Simulation summary

Compound, Symmetry, Case, Theory, Remark, Result, expt.
L12 ScAl3, Pm-3m, -1.5% biaxial strain in the (001) plane, DFT-PBE, -, lowest optical-branch frequency at the BZ center (negative for an imaginary mode) 233.3 cm⁻¹, -
Na2OsO4, No. 189, "under biaxial strain of -3.6% in the (0001) plane, other dimensions fixed", DFT-PBE, doubtful, strain-induced change in total energy 15.39 meV/atom, -
ordered Cs0.5Rb0.5Cl0.5I0.5, No. 99, -, DFT-PBEsol, -, incompressibility 10 GPa, -
perovskite zinc metagermanate, No. 62, -, DFT-r2SCAN, -, ΔHf -1.71 eV per atom, -
PbSnTi2O6, P4/mmm, on the lattice of PbSnZr2O6, optB88-vdW, doubtful, conduction-band effective mass 0.77 m_0, -
InGaSeTe, R3m, +3% biaxial strain in the (0001) plane, PET-OMAD-S+D3(BJ) (machine-learned potential), -, atomic volume 28.6 Å^3/atom, -
vacancy-ordered double perovskite caesium hexachlorogermanate, -, -, DFT-PBE, -, cell parameter a 10.58 angstrom; ρ_calc 3.090 g/cc; average nearest-neighbor distance 2.653 angstrom, "a = 10.21 Å (I1_1), density = 3.45 g/cm³ ((NH4)2PtCl6 type, single crystal)"
HfNiSi4, No. 13, -, DFT-PBEsol, -, ρ_calc 6.623 g/cc; average nearest-neighbor distance 2.376 angstrom; cell parameter a 5.741 angstrom; unit cell dimension b 4.871 angstrom; lattice parameter c 6.290 angstrom; β (conventional cell) 94.85 degrees, -
CsCoNiF6, Imma, -, PBE+U, -, cell parameter a 7.353 angstrom; unit cell dimension b 7.396 angstrom; lattice parameter c 10.36 angstrom, -
cubic lead difluoride, -, under biaxial strain of +1.5% in the (111) plane, DFT-PBEsol, -, atomic volume 17.3 Å^3/atom, unstrained PbF2 (Fm-3m): volume = 17.38 Å³/atom (diffraction)
monoclinic FeNbO4, P2/c, -, DFT-HSE06, not the ground state, computed E_gap 3.26 eV, "optical gap = 2.04 eV (monoclinic, powder, diffuse reflectance)"
ordered GaP0.5As0.25Sb0.25, No. 82, under biaxial strain of +1.6% in the (110) plane, DFT-PBEsol, -, hole conductivity effective mass (directional harmonic mean) 0.105 m_0; strain-induced change in total energy 5.131 meV/atom; half-trace of the in-plane stress tensor (compression negative) 2.354 GPa, -
ordered Sn0.5Ge1.5SiN4, No. 6, "ε_[100] = -1.5%, uniaxial", MACE-MPA-0 (machine-learned potential), -, atomic volume 12.5 Å^3/atom, -
Ta2NbCN2, No. 6, under biaxial strain of +1.5% in the (100) plane, RPBE, -, electronic density of states near the Fermi level (within about 0.2 eV) 0.235 states/eV per atom, -
Mn2CoNiP2, No. 11, -, DFT-PBEsol, -, net magnetization 0.84 μ_B/atom, -
Sc4Ga3BN8, Pm, at 6 GPa, DFT-PBE, doubtful, hole conductivity effective mass (directional harmonic mean) 1.511 m_0, -
TaSbO5, No. 38, -, revTPSS, doubtful: it includes the strain energy of another functional's geometry, energy relative to the ordered Pmma structure -5.384 meV/atom, -
PbZn5S6, No. 156, -, PET-OMat-S (machine-learned potential), -, atomic volume 22.2 Å^3/atom, -
RuCo2NiSi8, No. 47, shear strain of +1.2% between the [010] and [100] directions, PET-OMat-S (machine-learned potential), -, strain-induced change in total energy 0.362 meV/atom; shear stress 0.758 GPa, -
MgHgBi, F-43m, -, SevenNet-0 (machine-learned potential), -, incompressibility 45 GPa, -
chromous bromide, No. 12, at 1.5 GPa, DFT (LDA), not the ground state; doubtful: it relaxed to a cell whose proportions differ from the given one's by over 8%, lowest optical-branch frequency at the BZ center (negative for an imaginary mode) 83.04 cm⁻¹, -
ordered Hg0.5Zn0.5Te0.25Se0.75, No. 42, using the Cd2Zn2TeSe3 cell parameters, DFT-PBE, -, "average nearest-neighbor distance 2.566 angstrom; ⟨dNN⟩ (Hg site, 4-fold coordination) 2.728 angstrom", -
Co4NiPtCu2, P2/m, -, DFT-PBE, -, net magnetization 0.95 μ_B/atom, -
Co3NiSi4, No. 146, under biaxial strain of -1.5% in the (0001) plane, DFT-PBE, -, atomic volume 10.8 Å^3/atom, -
LiGaSiO4, No. 12, -, AM05, -, computed E_gap 3.46 eV, -
Fe2PdNi, No. 123, -, EAM (force field), -, elastic stiffness coefficient c44 77.62 GPa; Poisson's ratio (Voigt–Reuss–Hill average) 0.356, -
In7GaP4As4, Pmm2, -, PET-MAD-S 1.6 (machine-learned potential), -, G_VRH 29.44 GPa; aggregate Young's modulus Y (VRH) 76.08 GPa, -
IrCuAl2, No. 99, -, DFT (LDA), doubtful: it includes the strain energy of another functional's geometry, ΔHf -0.40 eV per atom, -
MoFeB, No. 189, using the NbFeB cell parameters, DFT-PBEsol, doubtful, net magnetization 0.41 μ_B/atom, -
ordered AgInSe0.5S1.5, No. 5, -, PET-MAD-S 1.6 (machine-learned potential), -, G_VRH 11.03 GPa; aggregate Young's modulus Y (VRH) 30.84 GPa; Poisson's ratio (Voigt–Reuss–Hill average) 0.398; aggregate compressional wave velocity VP 3.582 km/s; vt (polycrystal) 1.473 km/s; Debye temperature from elastic constants 169.0 K, -
cadmium difluoride, No. 136, at 2.5 GPa, DFT-PBEsol, without LO-TO splitting, top zone-centre optical mode 473 cm⁻¹, "CdF2 (Fm-3m) at ambient pressure: highest zone-centre phonon = 315 cm⁻¹ (300 K, Raman scattering)"
Ag3In3Sn2, No. 25, -, PET-OMAD-S (machine-learned potential), without LO-TO splitting, top zone-centre optical mode 150 cm⁻¹, -